Calculated properties

Formula  Space group  Case  Functional  Remark  Result  measured
PdNiZn5  #123  -  LDA  -  near-Fermi-level density of states (DOS, window half-width ≈ 0.4 eV) 0.354 states/eV per atom  -
Sn4RuP4  P1  -  r2SCAN  -  hole effective mass (harmonic mean over directions) 1.006 m_e  -
RuSbS  P21  -  r2SCAN  -  formation energy -0.50 eV atom⁻¹  -
ZrPt3Se5Te3  P3m1  neutral Se vacancy (site 1 of 5), 36-atom cell, from the pure elements  HSE06  doubtful: it includes the strain energy of another functional's geometry  energy of formation 1.79 eV  -
Au7Bi  Fm-3m  neutral H interstitial, 32-atom cell, Au-rich  r2SCAN+rVV10  -  energy of formation 0.74 eV  -
SrGeN2(001) surface  #14  thickness t = 13.1 Å  r2SCAN+SOC  -  theoretical smallest direct gap 1.948 eV  -
LaPdAuIn  R3m  -  r2SCAN+SOC  -  near-Fermi-level density of states (DOS, window half-width ≈ 0.2 eV) 0.607 states/eV per atom; average Fermi velocity 5.159 10⁵ m/s  -
ZrIrNiAl(110) surface  #216  thickness t = 8.8 Å  BEEF-vdW  -  near-Fermi-level density of states (DOS, window half-width ≈ 0.2 eV) 0.678 states/eV per atom  -
dinickel boride (Ni2B)  #225  (110) slab, thickness t = 8.5 Å  r2SCAN+rVV10  -  vacuum work function 5.06 eV  -
Fe4Pt3Ni(110) surface  #123  thickness t = 9.4 Å  PET-OMat-S (machine-learned potential)  -  surface energy σ 2.18 J/m^2  -
Ta2AuAl(110) surface  #123  thickness t = 8.1 Å  HSE06  doubtful: it includes the strain energy of another functional's geometry  surface energy σ 2.17 J/m^2  -
Ca3Sn5GeP6  #8  -  HSE06  -  theoretical band gap Eg 0.00 eV  -
Li3Ba2TaN4  #15  -  PBEsol  -  electron effective mass m* 0.97 m_e  -
NiAs-type titanium(II) selenide  -  In(Ti), 1 of 18 replaced  HSE06  -  near-Fermi-level density of states (DOS, window half-width ≈ 0.4 eV) 0.374 states/eV per atom  -
MgYSc(100) surface  #129  thickness t = 8.4 Å  SevenNet-l3i5 (machine-learned potential)  -  surface energy σ 0.82 J/m^2  -
In8P5As3  #8  -  HSE06  -  lattice constant a 11.95 Å; b-axis lattice constant 8.452 Å; unit-cell edge length c 10.35 Å; lattice parameter β (conventional cell) 125.3 deg  -
Hf4CuZn(101) surface  #124  thickness t = 5.9 Å  HSE06  doubtful: it includes the strain energy of another functional's geometry  surface energy σ 1.86 J/m^2  -
YAgSi  #62  -  PET-MAD-S 1.6 (machine-learned potential)  -  modulus of rigidity (Hill average) 51.91 GPa; isotropic Young's modulus in the Voigt–Reuss–Hill (VRH) scheme 130.9 GPa; Voigt-Reuss-Hill Poisson ratio ν_VRH 0.261; longitudinal sound velocity vl (polycrystalline) 5.081 km s⁻¹; vt (polycrystal) 2.889 km s⁻¹; Debye temperature derived from elastic moduli 352.2 K  -
Co8Si  #139  -  PBEsol  -  formation energy -0.13 eV atom⁻¹  -
ilmenite-type ZnSnO3  R-3  -  vdW-DF-cx  -  theoretical width of the largest electronic gap close to EF 1.641 eV; theoretical gap between the highest occupied and lowest unoccupied levels 1.641 eV  optical gap 3.7 eV (at an unstated temperature, by optical absorption)
NbOBrI2  #5  neutral V(I) (site 1 of 2), supercell of 30 atoms  PBE0  doubtful: differences from other cells or methods may come from unequal k-meshes, smearings or other settings  largest single-site spin moment (m_max) 0.246 Bohr magnetons  -
NiAgIn4  #123  -  r2SCAN  -  near-Fermi-level density of states (DOS, window half-width ≈ 0.4 eV) 0.390 states/eV per atom  -
Te2PtS6  #12  -  r2SCAN+D3(BJ)  -  formation energy -0.14 eV atom⁻¹  -
W2SeTe3  P2/m  sheet, 1 layer  LDA  doubtful  electron affinity (EA) 4.04 eV  -